DFT results

With r²SCAN+rVV10, we obtain for LiAgCeCl$_{6}$ (space group P312) an average volume per atom of 24.7 A^3/atom.
With r²SCAN+rVV10, we obtain for CaMnHgP2 (space group P21/m) an average volume per atom of 20.7 A^3/atom.
With r2SCAN, we obtain for CsSn$_{2}$Br$_{5}$ (space group I4/mcm) an average volume per atom of 36.0 A^3/atom. Experimentally, it has a volume of 34.36 Å³/atom (diffraction).
Calculations on HfS$_{2}$ (space group Fd$\bar{3}$m) with r²SCAN+rVV10 yield an average volume per atom of 22.6 A^3/atom.
Calculations on RbCd$_{4}$SnAs$_{2}$ (space group R$\bar{3}$m) with PBEsol yield an average volume per atom of 27.5 A^3/atom.
With r²SCAN+rVV10, we obtain for Cs3RhCl2F4 (space group I4/m) an average volume per atom of 24.7 A^3/atom.
Calculations on ordered Cs$_{0.5}$Rb$_{0.5}$Br$_{2}$Cl (space group Pmn2$_{1}$) with r²SCAN+rVV10 yield an average volume per atom of 33.6 A^3/atom.
Calculations on tetragonal YOCl with r2SCAN yield an average volume per atom of 16.9 A^3/atom. Experimentally, YOCl (P4/nmm) has a volume of 16.75 Å³/atom (diffraction).